In2Sb4Te [R-3m] by r²SCAN, from the optical spectrum → plasma energy of the free electrons 2.91 eV
Li2In3Ge3 [Imm2, orthorhombic], (1 0 0) slab by PBEsol → surface energy 0.70 J/m2
MnFeGe2 [P2_1, monoclinic], (1 0 -2) slab by r2SCAN → surface energy 1.06 J/m2
OsB [P-6m2] by r2SCAN → volume 10.3 Å³/atom
Cs8Ga27Sb19 [R3, rhombohedral] by HSE06 → calculated band gap 0.95 eV
NaYZn2Te4 [P-3m1, trigonal] by HSE06 → complexity factor of the electrons in HSE06 3.9, electron mass in HSE06, in the lightest direction 0.35 mₑ, electron mass in HSE06, in the heaviest direction 0.82 mₑ, least vertical distance from the electrons' band to the next, near its edge, in HSE06 0.85 eV, assured complexity factor of the electrons in HSE06 3.9, assured density-of-states mass of the electrons in HSE06 1.08 mₑ
AlB2-type titanium diboride, (11-22) slab by r2SCAN → surface energy 3.43 J/m2
Sr2CaNb4O8Te [P2_1/m, monoclinic] by r2SCAN → bulk modulus 121 GPa
calcium metatantalate (CaTa2O6) [Pmn2_1, orthorhombic] by r²SCANh → static dielectric constant 81.3; vs measured: CaTa2O6 (phase not stated): static permittivity = 21.2 (ceramic, sintered at 1600 C)
half-Heusler ZrCoAs, carriers: holes by a thermal average over PBEsol's bands (fitted to HSE06's, with spin-orbit coupling) → holes' conductivity mass on HSE06's bands 1.242 mₑ
LiIn3As2Se2 [P-4m2], (001) surface by r²SCAN+rVV10 → ionization energy 4.74 eV
NiRu(BO3)2 [R-3, rhombohedral], temperature: 300 by r²SCAN+U → share of the heat-carrying phonons' scattering that is by four-phonon collisions at 300 K by the Boltzmann equation in r2SCAN+U 3.0 %, free path beyond which half of the heat is carried at 300 K by the Boltzmann equation in r2SCAN+U 45.6 nm, rise in the lattice thermal conductivity in r2SCAN+U at 300 K with one isotope of each element 2.6 %
Sr7LaO8 [Fm-3m, cubic] by PBEsol → phonon-limited resistivity at 300 K 34.7 μΩ cm
ZnGa2SnN4 [Pc, monoclinic] by HSE06 → calculated band gap 2.14 eV
HgZn4Te5 [P2_1, monoclinic], (1 0 1) slab by r²SCAN+rVV10 → surface energy 0.35 J/m2
Mg2Hf(CN2)N2 [P-3m1, trigonal] by r2SCAN → electronic permittivity by r2SCAN 5.21
ZnPtO3 [R3c, rhombohedral] by r2SCAN → volume 10.6 Å³/atom
Na7SBr2 [P4/mmm, tetragonal], (1 0 5) slab by r²SCAN+rVV10 (remark: perhaps lowered by a distortion) → surface energy 0.14 J/m2
germanium diselenide (GeSe2) [I-42d, tetragonal] by HSE06 → calculated least direct gap 2.81 eV, calculated band gap with spin-orbit coupling 2.57 eV, density 4.45 g/cm³, energy above competing phases 25 meV/atom; vs measured: GeSe2 (P21/c): band gap = 2.5 eV (crystalline); GeSe2 (amorphous): density = 4.16 g/cm³ (293 K); GeSe2 (amorphous, glass): optical gap = 2.24 eV (approximate)
Li2CuVS4 [Pma2, orthorhombic] by r2SCAN → bulk modulus 18 GPa
Ti3Po2O10 [P-4m2, tetragonal] by HSE06 → calculated band gap 2.48 eV
germanium monosulfide (GeS) [R-3m, rhombohedral] by r²SCAN+rVV10 → formation energy -0.27 eV/atom; vs measured: GeS (Pnma): formation enthalpy = -69 kJ/mol (298 K)
SrZrSeS2 [Pnma, orthorhombic] by r²SCANh (remark: without LO-TO splitting) → highest zone-center phonon frequency 391 cm-1
monoclinic Sr2ScSbO6 by r2SCAN → formation energy -2.96 eV/atom
Sc4Se3S [Cmmm], spin-orbit: if heavy by linear response in r²SCAN → electron-phonon coupling λ 0.53
Rb2Tl2PdSn2Te9 [Fmmm, orthorhombic], temperature: 300 by Boltzmann equation in r²SCAN+rVV10 → mean lattice thermal conductivity in r2SCAN with dispersion forces at 300 K 0.47 W/(m K), lattice thermal conductivity in its worst direction at 300 K by the Boltzmann equation in r2SCAN 0.39 W/(m K), ratio of the best direction's lattice thermal conductivity to the worst's at 300 K by the Boltzmann equation in r2SCAN 1.61, mean width of the phonons, as a share of their frequency, at 300 K by the Boltzmann equation in r2SCAN 4.61 %, share of the lattice thermal conductivity that is tunnelling between modes at 300 K by the Boltzmann equation in r2SCAN 25.78 %
Li2CuSi2 [I4_1/amd, tetragonal] by PBEsol → bulk modulus 78 GPa
SrCuPF [P4/nmm, tetragonal] by r²SCAN+rVV10 → formation energy -2.00 eV/atom
HfTaCP [R3m, rhombohedral] by r2SCAN → shear modulus 159 GPa, Young's modulus 385 GPa
magnesium silicon nitride (MgSiN2) [Pna2_1, orthorhombic], temperature: 300 by Boltzmann equation in PET-MAD, on a structure that the potential relaxed and DFT didn't → share of the lattice thermal conductivity that is tunnelling between modes at 300 K by the Boltzmann equation in a learned potential 0.66 %, share of the heat-carrying phonons' scattering that is by four-phonon collisions at 300 K by the Boltzmann equation in a learned potential 2.0 %, free path beyond which half of the heat is carried at 300 K by the Boltzmann equation in a learned potential 181.2 nm, lattice thermal conductivity along a at 300 K by the Boltzmann equation in a learned potential 47.62 W/(m K), lattice thermal conductivity along b at 300 K by the Boltzmann equation in a learned potential 51.20 W/(m K), lattice thermal conductivity along c at 300 K by the Boltzmann equation in a learned potential 51.71 W/(m K)
PbSn2GeTe4 [R3m, rhombohedral] by HSE06 → calculated least direct gap 0.69 eV
YMn2Si2 [I4/mmm, tetragonal] by r2SCAN → largest atomic moment 2.38 μB, magnetisation 0.00 T, size of the spin polarisation at Fermi level 0.00 %, lead of parallel spins over the best other order -28 meV per magnetic atom; vs measured: ordered moment = 2.4 μB (for Mn, 80 K, neutron powder diffraction)